Calculated properties

1. orthorhombic MgNi2O4 (Cmcm): r2SCAN meta-GGA volume 8.8 Å³ per atom
2. YRhH6 (R-3m): WC volume 7.9 Å³ per atom
3. orthorhombic Mo2IrCo5 (Amm2): PET-OMat-S (machine-learned potential) volume 12.1 Å³ per atom
4. MnCo2Ni9 (P4/mmm): HSE06 hybrid DFT volume 11.3 Å³ per atom
5. monoclinic ordered Sc0.75In0.25N (C2/c): MACE-MPA-0 (machine-learned potential) volume 11.8 Å³ per atom
6. ZrTaC2 (P-3m1): GGA-PBEsol volume 11.8 Å³ per atom
7. monoclinic C2N4O4S3 (C2/c): r²SCAN+D3(BJ) volume 14.9 Å³ per atom [experimental value: volume 15.61 Å³/atom (293 K, diffraction)]
8. orthorhombic thiophosphoryl trifluoride (Pmn21), at 8 GPa: rev-vdW-DF2 volume 13.6 Å³ per atom
9. orthorhombic WTi2Si3 (Amm2): PET-OMat-S (machine-learned potential) volume 14.5 Å³ per atom
10. trigonal ordered Sn0.5Ge0.5S0.5Se1.5 (P3m1): rev-vdW-DF2 volume 23.7 Å³ per atom
11. rhombohedral LiNi2IO6 (R3): r2SCAN meta-GGA volume 10.4 Å³ per atom
12. monoclinic ordered ZnSn0.5Ge0.5P2 (C2), I-4 order: HSE06 hybrid DFT volume 21.4 Å³ per atom
13. tetragonal PtNi3Ge2 (P4mm): DFT-LDA volume 12.4 Å³ per atom
14. monoclinic Mg3AsCl3 (Pm): GAM volume 29.9 Å³ per atom
15. orthorhombic Y7Ir2Te2 (Imm2), +0.5% biaxial strain in the (010) plane: GGA-PBEsol volume 25.9 Å³ per atom
16. orthorhombic Sr2Ga2Bi (Cmmm): r2SCAN meta-GGA volume 29.4 Å³ per atom
17. cubic SmIr3B (Pm-3m): r2SCAN meta-GGA volume 15.2 Å³ per atom
18. tetragonal FeCo2PtN (P4/mmm), +1% biaxial strain in the (001) plane: DFT-LDA volume 10.5 Å³ per atom
19. hexagonal SrAg3Al2 (P6/mmm): HSE06 hybrid DFT volume 21.0 Å³ per atom
20. Ru3CoNiAl5 (P4mm): HSE06 hybrid DFT volume 12.6 Å³ per atom
21. tetragonal ordered InP0.5Sb0.5 (P-4m2): DFT-LDA volume 23.2 Å³ per atom
22. trigonal IrAgCu2Al4 (P3m1), -0.8% uniaxial strain along [0001]: r2SCAN meta-GGA volume 14.9 Å³ per atom
23. tetragonal YNbO4 (I41/a), at 8 GPa: SevenNet-l3i5 (machine-learned potential) volume 12.2 Å³ per atom [experimental value: YNbO4 (C2/c) at ambient pressure: volume 12.22 Å³/atom (diffraction)]
24. monoclinic Co6CuAu (P2/m): r2SCAN meta-GGA volume 11.9 Å³ per atom
25. hexagonal RbBeP (P63/mmc): DFT-LDA volume 21.1 Å³ per atom
26. hexagonal TiPdGe (P-6m2): PET-OMat-S (machine-learned potential) volume 15.6 Å³ per atom [experimental value: TiPdGe (P-62m): volume 15.52 Å³/atom (293 K, diffraction)]
27. gray arsenic (R-3m), +2% uniaxial strain along [1-100]: rVV10 volume 23.9 Å³ per atom [experimental value: unstrained As (R-3m): volume 21.30 Å³/atom (4 K, diffraction)]
28. trigonal SnVMoS6 (P3m1): rev-vdW-DF2 volume 19.2 Å³ per atom
29. cubic LiScNiSi (F-43m): r2SCAN meta-GGA volume 13.1 Å³ per atom
30. monoclinic Ag2ZnSiO4 (Pc), +0.8% biaxial strain in the (001) plane: GGA-PBEsol volume 12.9 Å³ per atom [experimental value: unstrained Ag2ZnSiO4 (Pc): volume 12.98 Å³/atom (diffraction)]
31. monoclinic As2TeSeBr2 (Pm): PET-OMat-S+D3(BJ) (machine-learned potential) volume 27.6 Å³ per atom
32. Bi2WO6 (Aea2), -3% biaxial strain in the (001) plane: PET-OMat-S (machine-learned potential) volume 13.8 Å³ per atom [experimental value: unstrained Bi2WO6 (Pca21): volume 13.53 Å³/atom (296 K, diffraction)]